Simulation summary

At the r²SCAN+D3 level, Ni3Ti-type Pd3Hf shows an E_f of -0.89 eV atom⁻¹. In experiments on Pd3Hf (P63/mmc), the formation enthalpy is -354 kJ/mol, or -0.917 eV per atom. At the revPBE+D3 level, antifluorite Rb2O shows an atomic volume of 26.4 Å³ per atom. Measurements on it find a volume of 25.52 Å³/atom (diffraction).